Computed values

## Ga28As6P21N in R3
r2SCANh results
computed band gap: 1.92 eV

## monoclinic BaCO3 in P21/m
r2SCAN results
formation energy: -2.43 eV/atom
experiment: BaCO3 (Pnma): formation enthalpy -1218.8 kJ/mol (298 K)

## PbSn3O8 in P2/m
r2SCAN+rVV10 results
shear modulus: 83 GPa
Young's modulus: 219 GPa

## I-Cu2WS4
HSE06+D3 results
computed band gap: 2.27 eV
experiment: optical gap 2.1 eV (roughly, at an unstated temperature, by diffuse reflectance, on a powder)